Computed values

With DFT-r2SCAN, we obtain for Hg2Tl [P6222] a cell volume per atom of 27.7 Å3/atom. With r2SCAN+rVV10, we obtain for K1 O4 Tl1 W1 [C2/c, no. 15] a cell volume per atom of 17.7 Å3/atom. Calculations on Al1 In6 Sr1 [Fm-3m, no. 225] with DFT-PBEsol yield a cell volume per atom of 25.4 Å3/atom. With r2SCAN+rVV10, we obtain for TaPb4Se2 [P-3m1] a cell volume per atom of 26.7 Å3/atom. Calculations on H1 I1 Sr1 [P4/nmm, no. 129] with r2SCAN+rVV10 yield a cell volume per atom of 25.9 Å3/atom. In experiments on it, the volume is 26.91 Å³/atom (diffraction). With DFT-r2SCAN, we obtain for BaCl<sub>2</sub>·2H<sub>2</sub>O [P2<sub>1</sub>/c, no. 14] a cell volume per atom of 14.5 Å3/atom. Experiment gives BaCl2·2H2O (P21/c) a volume of 14.52 Å³/atom (diffraction). With r2SCAN+rVV10, we obtain for Ag1 Ge2 Sb1 Te4 [R-3m, no. 166] a cell volume per atom of 27.2 Å3/atom. Calculations on InGaTeO6 [P312] with DFT-r2SCAN yield a cell volume per atom of 11.4 Å3/atom. With r2SCAN+D4, we obtain for rhombohedral Bi2Se3 [R-3m] a cell volume per atom of 29.4 Å3/atom. Measurements on it find a volume of 28.38 Å³/atom (diffraction). Calculations on Na1 O4 Re1 [I-42m, no. 121] with DFT-r2SCAN yield a cell volume per atom of 15.0 Å3/atom. Calculations on calcite-type GaBO<sub>3</sub> with DFT-HSE06 yield a cell volume per atom of 8.6 Å3/atom. As measured, it has a volume of 8.53 Å³/atom (100 K, diffraction). Calculations on N5 Ta4 [I4/m, no. 87] with DFT-r2SCAN yield a cell volume per atom of 11.2 Å3/atom. Calculations on N1 Nb1 S1 [Pmmn, no. 59] with r2SCAN+rVV10 yield a cell volume per atom of 17.3 Å3/atom. Calculations on LiCuH2 [R-3m] with DFT-r2SCAN yield a cell volume per atom of 8.9 Å3/atom. With DFT-r2SCAN, we obtain for O24 Pr4 Rh7 Sc5 [P-1, no. 2] a cell volume per atom of 11.4 Å3/atom. Calculations on Ag1 H1 Sr1 [Cmcm, no. 63] with DFT-r2SCAN yield a cell volume per atom of 21.2 Å3/atom. With r2SCAN+rVV10, we obtain for Cl6 O1 Se1 W1 [C2, no. 5] a cell volume per atom of 25.1 Å3/atom. Calculations on Pd1 Si3 Th2 [P6/mmm, no. 191] with DFT-r2SCAN yield a cell volume per atom of 20.9 Å3/atom. With DFT-r2SCAN, we obtain for La1 Sb2 Te1 [Cmcm, no. 63] a cell volume per atom of 32.1 Å3/atom. With DFT-PBEsol, we obtain for C1 N1 Ti2 [R-3m, no. 166] a cell volume per atom of 9.6 Å3/atom. Calculations on Pd1 Re3 [P6<sub>3</sub>/mmc, no. 194] with DFT-r2SCAN yield a cell volume per atom of 14.6 Å3/atom. Calculations on Al2 Ge2 Nd1 [P-3m1, no. 164] with DFT-r2SCAN yield a cell volume per atom of 21.6 Å3/atom. In experiments on it, the volume is 21.57 Å³/atom (diffraction). Calculations on Br2 Hg1 [P4<sub>2</sub>/mnm, no. 136] with r2SCAN+rVV10 yield a cell volume per atom of 32.2 Å3/atom. As measured, Br2 Hg1 (Cmc21) has a volume of 32.73 Å³/atom (diffraction). Calculations on Co1 Ni2 O6 Te1 [R3, no. 146] with r2SCAN+U yield a cell volume per atom of 10.6 Å3/atom. Calculations on Li3UF6 [P4mm] with r2SCAN+U yield a cell volume per atom of 12.0 Å3/atom. With DFT-PBEsol, we obtain for Ba2 H6 Na1 Tc1 [Fm-3m, no. 225] a cell volume per atom of 13.2 Å3/atom. With DFT-r2SCAN, we obtain for Lu3InO6 [Ia-3] a cell volume per atom of 13.7 Å3/atom. Calculations on F8 Sb2 Zn1 [C2/m, no. 12] with HSE06+D3 yield a cell volume per atom of 14.4 Å3/atom. With DFT-r2SCAN, we obtain for Ca3SnH [Pm-3m] a cell volume per atom of 24.1 Å3/atom. With BEEF-vdW, we obtain for C4 Os1 Sc2 Y1 [Immm, no. 71] a cell volume per atom of 12.5 Å3/atom. Calculations on Li2 Mg1 Sn3 [P-3m1, no. 164] with DFT-r2SCAN yield a cell volume per atom of 21.6 Å3/atom. With r2SCAN+rVV10, we obtain for In2 Nb1 S2 [R3m, no. 160] a cell volume per atom of 21.8 Å3/atom.